First-principles data

band alignment in G0W0 (on r²SCAN's bands) gives a (211) slab of yttrium molybdenum boride YMoB4 (space group No. 55) an ionisation energy by G0W0 of 4.59 eV and an electron affinity by G0W0 of 4.20 eV.
DFT-r2SCAN predicts that a (102) slab of intermetallic LiCaBi (space group No. 62) has a surface energy of 0.65 J/m2.
vdW-DF3-opt2 predicts that DySiO (space group No. 166) has a formation energy of -2.32 eV/atom.
r²SCAN+rVV10 gives Hg2SiTe4 (space group No. 82) a shear modulus of 17 GPa and a Young's modulus of 44 GPa.
r²SCAN+rVV10 predicts that In2(N2H6)F8·2H2O (space group P-1) has a volume of 9.2 Å³/atom. As measured, it has a volume of 9.39 Å³/atom (diffraction).
r²SCAN+rVV10 predicts that the gallium aluminum nitride Ga7AlN8 (space group No. 156) has a formation energy of -0.83 eV/atom.
HSEsol predicts that the rubidium cadmium tin iodide Rb24Cd7SnI40 (space group No. 119) has a magnetic moment of 0.00 μB/atom.
DFT-r2SCAN gives MnTh4O4Se5 (space group No. 12) a largest atomic moment of 4.00 μB, a magnetisation of 0.00 T and a lead of parallel spins over the best other order of -12 meV per magnetic atom.